First-principles data

InCu2BTe4 [I-4]
functional: DFT (PBEsol)
calculated band gap: 0.69 eV

wurtzite gallium phosphide [P6_3mc], at 1 GPa
functional: hybrid DFT (HSE06)
calculated band gap: 2.23 eV
experimental value: GaP (P63mc): band gap = 2.19 eV (nanostructure, film, 10 K, photoluminescence excitation)

KAgC2N2 [C2/m]
functional: hybrid DFT (HSE06)
calculated band gap: 4.68 eV

Al2Se5 [I4/m], -1% uniaxial strain along [100]
functional: hybrid DFT (HSE06)
calculated band gap: 2.34 eV

BiSbSeTe2 [P2/m], +0.75% uniaxial strain along [010]
functional: r2SCAN+rVV10
calculated band gap: 0.29 eV

Lu2BaO4 [Fd-3m]
functional: hybrid DFT (HSE06)
calculated band gap: 4.44 eV

MoMn2Pt [P4/mmm], on the lattice of CrMn2Pt
functional: WC
calculated band gap: 0.00 eV

Sc2SnS [R-3m]
functional: hybrid DFT (HSE06)
calculated band gap: 0.00 eV

Ag2Au2Ca2SiGe3 [C2]
functional: hybrid DFT (HSE06)
calculated band gap: 0.00 eV

Zn2GeSiAs4 [I-42m]
functional: vdW-DF3-opt2
calculated band gap: 0.00 eV

Zn2CdS2Se [C222], +1.5% biaxial strain in the (001) plane, other dimensions held
functional: HISS
calculated band gap: 2.25 eV

WHf2B2 [P4/mbm], on the lattice of Ta2WB2
functional: HISS+SOC
calculated band gap: 0.00 eV

Cd3MgSeTe3 [Pmm2], -2% uniaxial strain along [010]
functional: SCAN
calculated band gap: 1.09 eV

SnRbP [P3m1]
functional: ωB97X
calculated band gap: 5.24 eV

TaW3 [Pm-3n]
functional: rev-vdW-DF2
calculated band gap: 0.00 eV

LiNbO3-type magnesium metastannate
functional: DFT (LDA)
calculated band gap: 2.48 eV
experimental value: MgSnO3 (phase not stated): optical gap = 3.38 eV (film, direct allowed, spray-deposited from 1:1 Mg:Sn solution, annealed at 500 C, Tauc plot)